Computed values

When rhombohedral zirconium vanadium selenide (ZrV3Se8) (space group R-3m, No. 166) is calculated with r2SCAN+rVV10, the magnetic moment per atom is 0.29 μ_B/atom.

When C48H20Cl4 (space group P-1) (at 2 GPa) is calculated with r2SCAN+D3(BJ), the softest optical mode frequency at q = 0 (negative if unstable) is 46.38 cm^-1.

We ran SOGGA on Ca2Lu2O5 (space group P4/mmm) (remark: doubtful: the cell is unstable against strain in DFT) and found that its C11 is 148.7 GPa, its C12 is 157.8 GPa, its C13 is 71.44 GPa, its C33 is 142.2 GPa and its C44 is 21.03 GPa.

When orthorhombic GeS (space group Pnma) is calculated with LDA (remark: doubtful: it relaxed to a cell whose proportions differ from the given one's by over 8%), the m_h* (harmonic average over directions) is 0.328 m₀ and the median of the energy distribution of optical transitions is 3.156 eV. When it is measured, the hole mass is 2.44 m_e (orthorhombic layered, along c, 77 K, ARPES).

When tetragonal gold copper phosphide (Au2CuP) (space group P4/mmm, No. 123) is calculated with HSE06 (remark: doubtful: it includes the strain energy of another functional's geometry), the E_f is 0.25 eV per atom.

We ran PBEsol+DMFT on orthorhombic intermetallic Fe7Ni (space group Pmmm, No. 47) ((001) in-plane biaxial strain of -2.25%) and found that its largest lasting magnetic moment of any d shell in the paramagnetic regime is 2.132 μ_B and its maximum short-time (τ = 0) d-shell moment is 2.518 μ_B.

We ran SevenNet-l3i5 (machine-learned potential) on tetragonal intermetallic Hf3NbFe4 (space group P4/mmm, No. 123) and found that its bulk modulus K is 186 GPa.

When orthorhombic Zn3GeS2Se2 (space group Cmmm, No. 65) is calculated with r²SCAN, the reflectivity at 589 nm is 37.91 %, the refractive index at 589 nm is 3.111, the extinction coefficient κ (λ = 589 nm) is 1.772, the refractive index at 193 nm is 1.319 and the extinction coefficient κ (λ = 193 nm) is 2.139.

We ran r²SCAN on ScNi4Cu (space group F-43m) and found that its density of electronic states g(E) within roughly 0.2 eV on either side of the Fermi level is 1.009 states/eV per atom.

When monoclinic Ba2MnP2O8 (space group C2/m, No. 12) ((001) in-plane biaxial strain of +1.6%) is calculated with HSE06, the effective mass of electrons is 0.87 m₀.

When tetragonal intermetallic Pt4PdNi5 (space group P4/mmm, No. 123) is calculated with LDA, the magnetic moment per atom is 0.43 μ_B/atom.

We ran r²SCAN on Sc8Sn4TeSe3 (space group R-3m) and found that its bulk modulus K is 67 GPa.

We ran r2SCAN+D3(BJ) on hexagonal tantalum(IV) sulfide (TaS2) (space group P-6m2, No. 187) and found that its cell volume per atom is 19.4 Å^3/atom. As measured, TaS2 (Fmm2) has a volume of 35.06 Å³/atom (diffraction).

We ran LDA on rhombohedral BaAl2GeO6 (space group R-3, No. 148) and found that its calculated minimum direct band gap is 4.081 eV.

When orthorhombic hafnium iron silicide (Hf2FeSi) (space group Cmcm, No. 63) is calculated with HSE06 (remark: doubtful: it relaxed to a cell whose proportions differ from the given one's by over 8%), the E_f is -0.47 eV per atom.

We ran GFN1-xTB (tight binding) on monoclinic Ga3Al5PAs7 (space group Pm, No. 6) ([001] axis strained uniaxially by +0.8%) and found that its elastic strain energy is 0.420 meV atom⁻¹ and its uniaxial normal stress (compression negative) is 0.751 GPa.